{"compound": "WTiC2 (tungsten titanium carbide)", "space_group": "No. 156", "method": "PET-OMat-S (machine-learned potential)", "cell volume per atom [Å^3/atom]": 11.8}
{"compound": "MgCdZn2S4", "space_group": "P3m1", "method": "CHGNet 0.3.0 (machine-learned potential)", "cell volume per atom [Å^3/atom]": 22.4}
{"compound": "D019 SnV3", "space_group": "No. 194", "system": "pressure: 2 GPa", "method": "PET-OMat-S (machine-learned potential)", "cell volume per atom [Å^3/atom]": 15.4, "expt.": "SnV3 (P63/mmc) at ambient pressure: volume = 15.99 Å³/atom (diffraction)"}
{"compound": "Cu12AlZnBi2 intermetallic", "space_group": "No. 187", "system": "ε_[11-20] = -1.6%, uniaxial", "method": "PET-MAD-S 1.6 (machine-learned potential)", "cell volume per atom [Å^3/atom]": 13.9}
{"compound": "ReSTe", "space_group": "No. 160", "method": "LDA", "cell volume per atom [Å^3/atom]": 19.7, "expt.": "ReSTe (F-43m): volume = 21.19 Å³/atom (diffraction)"}
{"compound": "HfTi2CN2", "space_group": "No. 156", "system": "ε_biax = +2.4% in the (0001) plane", "method": "PET-OMat-S (machine-learned potential)", "cell volume per atom [Å^3/atom]": 10.9}
{"compound": "Co3Ti3GeSi2", "space_group": "No. 174", "method": "MACE-MPA-0 (machine-learned potential)", "cell volume per atom [Å^3/atom]": 13.2}
{"compound": "TiAl2 intermetallic", "space_group": "No. 65", "system": "ε_biax = -0.75% in the (001) plane", "method": "PBE", "cell volume per atom [Å^3/atom]": 15.9, "expt.": "unstrained TiAl2 (Cmmm): volume = 16.09 Å³/atom (diffraction)"}
{"compound": "AlBAs2", "space_group": "R3m", "system": "+3.6% uniaxial strain along [1-100]", "method": "PET-MAD-S 1.6 (machine-learned potential)", "cell volume per atom [Å^3/atom]": 18.7}
{"compound": "SnZn2GeO6", "space_group": "No. 146", "system": "pressure: 16 GPa", "method": "PET-MAD-S 1.6 (machine-learned potential)", "cell volume per atom [Å^3/atom]": 9.8}
{"compound": "TiFe2 intermetallic", "space_group": "No. 12", "method": "PBEsol", "remark": "not the ground state", "cell volume per atom [Å^3/atom]": 12.0, "expt.": "TiFe2 (P63/mmc): volume = 12.89 Å³/atom (diffraction)"}
{"compound": "Sr4Bi3 intermetallic", "space_group": "No. 220", "method": "LDA", "cell volume per atom [Å^3/atom]": 34.7, "expt.": "volume = 36.81 Å³/atom (diffraction)"}
{"compound": "HfTiRu2O8 (hafnium titanium ruthenium oxide)", "space_group": "No. 10", "system": "ε_[100] = +1.2%, uniaxial", "method": "PET-OMAD-S (machine-learned potential)", "cell volume per atom [Å^3/atom]": 11.0}
{"compound": "Mg14SiBi", "space_group": "No. 38", "system": "ε_biax = -0.75% in the (001) plane", "method": "PET-OMAD-S (machine-learned potential)", "cell volume per atom [Å^3/atom]": 22.1}
{"compound": "Ni3CoGe2Si2", "space_group": "No. 6", "system": "ε_[001] = +1%, uniaxial", "method": "PET-OMat-S (machine-learned potential)", "cell volume per atom [Å^3/atom]": 12.8}
{"compound": "CrGa4 intermetallic", "space_group": "No. 12", "system": "ε_biax = -1% in the (001) plane", "method": "PET-OMat-S (machine-learned potential)", "remark": "doubtful: it relaxed to a cell whose proportions differ from the given one's by over 8%", "cell volume per atom [Å^3/atom]": 15.1}